Computed values

Calculations on plattnerite (lead(IV) oxide) with PET-OMAD-S (machine-learned potential) yield an average volume per atom of 14.3 Å^3/atom. Experiment gives it a volume of 13.88 Å³/atom (diffraction).
With DFT-PBE, we obtain for γ-vanadium dihydride ((001) plane strained biaxially by -1.5%) an average volume per atom of 6.1 Å^3/atom. In experiments on unstrained VH2 (Fm-3m), the volume is 6.49 Å³/atom (diffraction).
With DFT-r2SCAN, we obtain for rock-salt PbTe [Fm-3m] an average volume per atom of 34.7 Å^3/atom. As measured, it has a volume of 29.18 Å³/atom (diffraction).
With DFT-r2SCAN, we obtain for ZrTa2C3 [I4/mmm] an average volume per atom of 11.7 Å^3/atom.
Calculations on RbK3F4 [Pm-3m] with rSCAN yield an average volume per atom of 19.5 Å^3/atom.
With DFT-r2SCAN, we obtain for α-tin ((001) plane strained biaxially by -1%) an average volume per atom of 35.0 Å^3/atom. In experiments on unstrained Sn (Fd-3m), the volume is 34.19 Å³/atom (diffraction).
With DFT-PBE, we obtain for W (tungsten) an average volume per atom of 16.2 Å^3/atom. In the lab, W (Im-3m) shows a volume of 15.85 Å³/atom (diffraction).
Calculations on ordered Ge0.25Si0.75 [P-4m2] ((001) plane strained biaxially by -1.6%) with Tersoff (force field) yield an average volume per atom of 20.3 Å^3/atom.